Calculated properties

We ran r²SCAN on monoclinic Li3YNp2Se6 (#12) and found that its volume is 24.2 Å³/atom.
When triclinic Ni2Ru3Rh6 (#2) is calculated with r²SCAN, the volume is 13.2 Å³/atom.
When orthorhombic La3RuPt (#62) is calculated with r²SCAN, the volume is 26.9 Å³/atom.
We ran r²SCAN+rVV10 on C5H10N2O2 (P21/c) and found that its volume is 8.5 Å³/atom. In the lab, C5H10N2O2 (P21/c) shows a volume of 9.00 Å³/atom (296 K, diffraction).
When Ti2TaRu5B2 (P4/mbm) is calculated with r²SCAN, the volume is 13.0 Å³/atom.
When Pd4AuIn (C2/m) is calculated with r²SCAN, the volume is 16.0 Å³/atom.
We ran r²SCAN on trigonal TiNb4Mo (#164) and found that its volume is 17.3 Å³/atom.
We ran r²SCAN+rVV10 on monoclinic AgPd2Br6 (#15) and found that its volume is 26.2 Å³/atom.
We ran r²SCAN on triclinic Hg2F5 (#2) and found that its volume is 14.0 Å³/atom.
We ran r²SCAN+rVV10 on PbLu2Br2 (R-3m) and found that its volume is 29.8 Å³/atom.
When monoclinic Sc4AsP2Se (#10) is calculated with r²SCAN, the volume is 19.6 Å³/atom.
When monoclinic C14H7N3O6 (#13) is calculated with r²SCAN+rVV10, the volume is 10.4 Å³/atom.